DFT results

Q: What does AM05 give for ZrSnS2Se2 (Imm2) (remark: doubtful: it includes the strain energy of another functional's geometry)?
A: The energy of formation is -0.83 eV per atom.

Task: estimate the GLLB-SC result for In2AlN3 (No. 119) (+1.5% biaxial strain parallel to (001), zero out-of-plane strain).
Answer: computed band gap 1.21 eV

Q: What does HSE give for AgBS2 (No. 122) ((001) biaxial strain, ε = -1%)?
A: The computed smallest direct gap is 3.159 eV.

Q: What does r²SCAN give for B1 BaO?
A: The density is 5.981 g/cm³, the mean distance to the nearest neighbour is 2.771 Å, the lattice constant a is 5.543 Å and the shortest distance from Ba to another atom is 2.771 Å.
When it is measured, the density is 6.09 g/cm³ (halite, calculated from molar volume) and a = 5.53 Å (rock salt).

Task: estimate the PET-OMAD-S (machine-learned potential) result for AgCd2InSe4 (No. 121).
Answer: bulk modulus 51 GPa

Q: What does r²SCAN give for KAuI2 (No. 12)?
A: The static permittivity is 3.7.

Q: What does SevenNet-0 (machine-learned potential) give for Y2Rh (No. 225)?
A: The shear modulus (Hill average) is 15.29 GPa, the Young's modulus (Hill average) is 43.02 GPa, the Poisson's ratio (Hill average) is 0.407, the longitudinal speed of sound in a polycrystal is 4.086 km/s, the transverse speed of sound in a polycrystal is 1.621 km/s and the elastic Debye temperature is 182.9 K.

Q: What does HSE give for ZrPtPdIn (No. 216)?
A: The computed band gap is 0.00 eV.

Q: What does GGA-PBEsol give for BaCu2GeS4 (No. 152) (at p = 3 GPa)?
A: The volume is 20.1 Å³ per atom.
Experimentally, BaCu2GeS4 (P31) at ambient pressure has a volume of 21.65 Å³/atom (diffraction).

Task: estimate the r2SCAN+D3(BJ) result for Al2S2Te (C2/m).
Answer: mean electron mass 0.62 electron masses

Task: estimate the GGA-PBEsol result for ZrV5O3 (No. 157).
Answer: density of states within about 0.2 eV of the Fermi level 0.837 states/eV per atom

Task: estimate the r²SCAN result for CuPtF6 (R-3) (+2% uniaxial strain along [0001]).
Answer: mean transverse strain -0.992 %

Q: What does PET-MAD-S 1.6 (machine-learned potential) give for KTlBa2Br6 (No. 146) (in the KTlPb2Br6 lattice)?
A: The lowest optical phonon at the zone centre (negative if imaginary) is 25.78 cm⁻¹.

Q: What does HSE give for Sr2Cu (Fm-3m) (remark: doubtful: the average over energy may be far from the value at the Fermi level itself, and can even change the other way)?
A: The density of states within about 0.2 eV of the Fermi level is 0.739 states/eV per atom.

Q: What does GGA-PBEsol give for ordered Rb0.5Li0.5O (No. 194) (remark: without LO-TO splitting)?
A: The top optical phonon is 884 cm⁻¹.

Q: What does r²SCAN give for CsAgMgTe2 (No. 119)?
A: The mean electron mass is 0.20 electron masses.